- rhombohedral BaNb2O3(AsO4)2 (R-3c): HSE06 V/N 15.0 A^3/atom
- monoclinic VSbO5 (Cc): r2SCAN, harmonic lowest zone-center optical phonon frequency from r2SCAN (imaginary modes shown as negative) 50 cm⁻¹, largest vibrational wavenumber at the Brillouin-zone centre (r2SCAN, LO shift omitted) 1070 cm⁻¹, minimum r2SCAN phonon frequency at cell-doubling zone-boundary points (negative if imaginary) 18 cm⁻¹, r²SCAN minimum phonon frequency (negative if imaginary, otherwise set to 0) 0 cm⁻¹, r²SCAN maximum phonon frequency ω_max 1073 cm⁻¹, average phonon frequency ⟨ω⟩ calculated with r2SCAN 395 cm⁻¹
- monoclinic K3Cd2SbO6 (C2/m), temperature: 300, bands: hse06, carriers: electrons, doping: 19: strained cells' levels (r2SCAN, without spin-orbit coupling) CBM deformation potential E_def 4.5 eV
- ZnAlSbTe (Pmn21): HSE06 with spin-orbit coupling where it matters, averaged at 300 K, over all directions HSE06 mean hole effective mass m_h* 0.42 m₀
- YMg2Pd5 (I4/mmm): r2SCAN, from the optical spectrum Drude plasma frequency 4.46 eV
- tetragonal Mg2SnSiP4 (I-4), temperature: 300, mass of: P, mass: 74.9: Boltzmann equation in r2SCAN, with P's mass set to 74.9 directionally averaged κ_L at 300 K from the r2SCAN phonon BTE with one element's mass altered 17.49 W m-1 K-1, r2SCAN Boltzmann-transport lattice thermal conductivity κ_l along the best-conducting direction at 300 K after mass substitution on one element 17.81 W m-1 K-1, lowest directional κ_L at 300 K (r2SCAN, phonon BTE, mass of one element altered) 17.33 W m-1 K-1, lattice thermal conductivity anisotropy κ_max/κ_min at 300 K with one element's mass changed (BTE, r2SCAN) 1.03, mean phonon thermal conductivity of the isotopically pure crystal at 300 K from the Boltzmann transport equation in r2SCAN, with the mass of one element altered 17.93 W m-1 K-1, mean relative phonon linewidth at 300 K (BTE, r2SCAN, one element's mass changed) 0.54 %
- rhombohedral InSnO2 (R-3m): the Boltzmann equation for a metal (r2SCAN, scaled by Ziman's formula, with PBEsol's spin-orbit correction) phonon contribution to the resistivity at 77 K from Ziman's formula with the r2SCAN functional and any spin-orbit coupling (SOC) correction 3.27 μΩ·cm
- Ti4GaN2 (Cmcm): r2SCAN with the coupling to phonons r2SCAN Sommerfeld coefficient 9.75 mJ/(mol K²)
- tetragonal bismuth oxyselenide (Bi2O2Se) (I4/mmm): r2SCAN with independent particles and HSE06's gap, at long wavelengths independent-particle birefringence Δn in the long-wavelength limit 0.323, independent-particle refractive index in the long-wavelength limit 3.18
- tetragonal indium sulfide (In2S3) (I41md), (110) facet: r2SCAN+rVV10 γ_surf 0.45 J/m^2
- calcium ferrite-type strontium indate: an optimally tuned hybrid (PBE-based, with a spin-orbit correction) computed direct–fundamental bandgap difference (optimally tuned hybrid functional) 0.06 eV
- tetragonal Hf2NbTc3 (P4/mmm): r2SCAN+rVV10 bandwidth of hyperbolic dispersion 0.00 eV, chroma √(a*² + b*²) 6, L* 75, a* value 0.00, b* color value (+ yellow, − blue) -6, minimum principal-axis plasma energy ħω_p,min 5.93 eV
- anatase titanium dioxide (I41/amd): r2SCANh V/N 11.3 A^3/atom; vs measured: volume = 11.37 Å³/atom (298 K, diffraction)
- rhombohedral YBi3Se6 (R-3): r2SCAN+rVV10 calculated density 6.36 g cm⁻³, signed distance to the hull of all other phases (positive above) 101 meV per atom, crystal binding energy relative to isolated atoms 3.58 eV/atom
- CrB-type scandium monosilicide: anisotropic Eliashberg theory in r2SCAN T_c (anisotropic Eliashberg, r2SCAN, any SOC correction included) 0.0 K
- CuAu-I ordered In0.5Ga0.5As: r2SCAN+rVV10 bulk elastic modulus 66 GPa